Simulation summary

Q: What does B1WC give for Pb2SSe2TeZn2 in Amm2?
A: The threshold energy for strong absorption (10 per micrometer) is 2.193 eV, the reflectance R at λ = 589 nm is 33.59 %, the index of refraction n for 589 nm light is 3.739, the extinction coefficient k at 589 nm is 0.249, the index of refraction n for 193 nm light is 1.593 and the extinction coefficient k at 193 nm is 1.982.

Q: What does HSE give for CuHgAlTe3 in Cm?
A: The calculated band-gap energy is 1.07 eV.

Q: What does HSE06+BSE give for Ge2N2O in Cmc21 (+1.5% uniaxial strain along [100])?
A: The refractive index at 589 nm including excitonic effects is 2.088.
Experimentally, Ge2N2O (phase not stated) has a refractive index of 1.8 (film, GeO2 layer nitrided by long ammonia anneal).

Task: estimate the N12 result for Ag3AuZn in Cm (Cm chemical order, 56% hetero-pairs) (remark: doubtful: it includes the strain energy of another functional's geometry).
Answer: enthalpy of formation -0.06 eV atom⁻¹

Q: What does MVS give for AsGa2In3P4 in I-4m2 (3 GPa)?
A: The calculated band-gap energy is 1.96 eV.

Q: What does HSE give for CdF2H4O2 in C2/m?
A: The calculated band-gap energy is 5.63 eV.

Task: estimate the r²SCAN result for Hg4ZnSe2Te3 in R3m.
Answer: enthalpy of formation -0.26 eV atom⁻¹

Q: What does EAM (force field) give for Co2Fe3Ni5 in P3m1 (remark: without LO-TO splitting)?
A: The highest optical phonon frequency at Γ is 303 cm⁻¹.

Q: What does SOGGA11 give for Al5Cu4Ni in P4/mmm?
A: The enthalpy of formation is -0.24 eV atom⁻¹.

Task: estimate the DFT-LDA result for CoGeRhSc in F-43m (15 GPa).
Answer: net magnetization 0.17 μ_B/atom

Q: What does PBEsol0 give for ordered Rb1.5Na0.5S in P-4m2 (in the unit cell of Cs3NaS2)?
A: The calculated band-gap energy is 3.11 eV.

Task: estimate the SOGGA11 result for Hf6PtSn in P3 (remark: doubtful: it includes the strain energy of another functional's geometry).
Answer: energy relative to the P-3 ordering 0.582 meV per atom

Q: What does rVV10 give for MoNbSe2Te2 in P3m1?
A: The calculated band-gap energy is 0.00 eV.

Q: What does GGA-PBEsol give for cubic germanium telluride (8 GPa)?
A: The cell volume per atom is 23.0 Å³/atom.
In the lab, GeTe (Fm-3m) at ambient pressure shows a volume of 27.16 Å³/atom (diffraction).

Task: estimate the BEEF-vdW result for Co2Ni3W2 in Cmmm (remark: doubtful: it includes the strain energy of another functional's geometry).
Answer: enthalpy of formation 0.14 eV atom⁻¹

Task: estimate the MS2 result for CoNi2Zn in P4/mmm.
Answer: cell volume per atom 11.0 Å³/atom